1. Pt3Ni in Pmmm: GGA-PBEsol cell parameter a 2.723 angstrom, unit-cell edge length b 3.769 angstrom, cell length c 5.464 angstrom
2. Sr2Fe3O3S2 in Pbam, Cl substituting for S, 1 in 8: r²SCAN cell parameter a 7.501 angstrom, unit-cell edge length b 10.08 angstrom, cell length c 3.959 angstrom, mean dopant-site bond length (CN = 4) 2.914 angstrom, change in cell volume per atom 0.489 %
3. tetragonal Ti3RhZn2 in P4mm, Cd-on-Zn substitution (next to 1 Rh, 9 Ti and 4 Zn), on 1 of 8 sublattice sites: r²SCAN cell parameter a 3.164 angstrom, cell length c 9.275 angstrom, mean dopant-site bond length (CN = 14) 2.959 angstrom, change in cell volume per atom 1.764 %
4. tetragonal Sc2WRh9 in P4/mmm, Ta-on-Sc substitution, on 1 of 8 sublattice sites: r²SCAN cell parameter a 3.869 angstrom, cell length c 11.65 angstrom, mean dopant-site bond length (CN = 12) 2.730 angstrom, change in cell volume per atom -0.233 %
5. Mg2NbIn in P4/mmm, Cd substituting for In, 1 in 8: r²SCAN cell parameter a 4.235 angstrom, cell length c 4.361 angstrom, mean dopant-site bond length (CN = 12) 3.015 angstrom, change in cell volume per atom -0.162 %
6. Cs2Ag2TiS4 in P42/mcm, Nb substituting for Ti, 1 in 4: r²SCAN cell parameter a 6.073 angstrom, cell length c 13.81 angstrom, mean dopant-site bond length (CN = 4) 2.369 angstrom, change in cell volume per atom 0.599 %
7. CaPbSn2O6 in P4/mmm: r²SCAN cell parameter a 4.051 angstrom, cell length c 8.105 angstrom, ρ 7.248 g/cm^3, avg. NN distance r_NN 2.185 angstrom, mean interatomic distance between calcium and its 12 nearest neighbouring atoms 2.833 angstrom
8. hexagonal Zr5Ga3 in P63/mcm: r²SCAN cell parameter a 8.098 angstrom, cell length c 5.748 angstrom; vs experiment: a = 8.04, c = 5.71 Å (hexagonal D8_8)
9. rhombohedral Hf3FeCo8 in R3m: GGA-PBEsol cell parameter a 4.740 angstrom, cell length c 23.23 angstrom
10. tetragonal ordered SrMg0.8Zn0.2 in P4/mmm, Al-on-Zn substitution, on 1 of 4 sublattice sites: r²SCAN cell parameter a 4.074 angstrom, cell length c 21.27 angstrom, mean dopant-site bond length (CN = 8) 3.434 angstrom, change in cell volume per atom 0.420 %
11. Sc2BiSbTe6, P substituting for Te (site 1 of 6) in a sheet, 1 in 12: r²SCAN cell parameter a 4.253 angstrom, unit-cell edge length b 7.370 angstrom, z_max − z_min of the atomic positions 7.192 angstrom, mean dopant-site bond length (CN = 3) 2.596 angstrom, ΔA_atom/A_atom -0.400 %
12. orthorhombic Sr2Pt4Ga3Bi in C222: r²SCAN cell parameter a 6.377 angstrom, unit-cell edge length b 6.385 angstrom, cell length c 10.38 angstrom
13. monoclinic HfTiSe3Te in P21/m: r2SCAN+D3(BJ) cell parameter a 6.420 angstrom, unit-cell edge length b 3.699 angstrom, cell length c 12.60 angstrom
14. trigonal ordered Ag2Al0.5Ga0.5 in P321: r²SCAN (remark: doubtful: the k-mesh, or the interpolation on it, may be too coarse) cell parameter a 7.765 angstrom, cell length c 5.722 angstrom
15. rhombohedral ZnGeS3 in R-3: HSE06+D3 cell parameter a 6.087 angstrom, cell length c 17.93 angstrom, ρ 4.055 g/cm^3, avg. NN distance r_NN 2.293 angstrom, mean interatomic distance between germanium and its 6 nearest neighbouring atoms 2.390 angstrom
16. tetragonal AgCd2GaTe4 in I-42m, In-on-Ga substitution, on 1 of 4 sublattice sites: r²SCAN cell parameter a 6.487 angstrom, cell length c 12.69 angstrom, mean dopant-site bond length (CN = 4) 2.802 angstrom, change in cell volume per atom 1.307 %
17. tetragonal Mn4FeNi15 in P4/mmm, Co-on-Ni substitution (site 4 of 6), 3.33% Co substitution: GGA-PBEsol cell parameter a 3.495 angstrom, cell length c 17.56 angstrom, mean dopant-site bond length (CN = 12) 2.474 angstrom, change in cell volume per atom -0.230 %
18. hexagonal Mn3Sn in P63/mmc, Lu-on-Sn substitution, on 1 of 6 sublattice sites: GGA-PBEsol cell parameter a 5.411 angstrom, cell length c 4.250 angstrom, mean dopant-site bond length (CN = 12) 2.776 angstrom, change in cell volume per atom 1.721 %
19. monoclinic ordered Y2Se2.5Te0.5 in C2/m: r²SCAN cell parameter a 17.95 angstrom, unit-cell edge length b 4.160 angstrom, cell length c 8.550 angstrom
20. tetragonal YbOBr (ytterbium oxide bromide) in P4/nmm: r2SCAN+D3(BJ) cell parameter a 3.731 angstrom, ρ 7.633 g/cm^3; vs experiment: a = 3.785 Å (powder X-ray diffraction), density 7.504 g/cm³
21. monoclinic SrPt4P6 in C2/c, La-on-Sr substitution, on 1 of 4 sublattice sites: r²SCAN cell parameter a 8.299 angstrom, unit-cell edge length b 8.027 angstrom, cell length c 11.50 angstrom, mean dopant-site bond length (CN = 6) 2.916 angstrom, change in cell volume per atom 0.196 %
22. orthorhombic V5Ru6Si in Cmmm: r²SCAN cell parameter a 4.177 angstrom, unit-cell edge length b 12.73 angstrom, cell length c 5.926 angstrom
23. La2RhNiB2N2 in P-4m2, Al substituting for B, 12.5% Al: r²SCAN cell parameter a 3.797 angstrom, cell length c 7.691 angstrom, mean dopant–nearest-neighbour distance 1.832 angstrom, change in cell volume per atom 2.897 %
24. rhombohedral SnS2 (stannic sulfide) in R-3m, Y-on-Sn substitution (site 1 of 2), on 1 of 12 sublattice sites: r2SCAN+rVV10 cell parameter a 3.685 angstrom, cell length c 53.21 angstrom, mean dopant-site bond length (CN = 6) 2.688 angstrom, change in cell volume per atom 0.370 %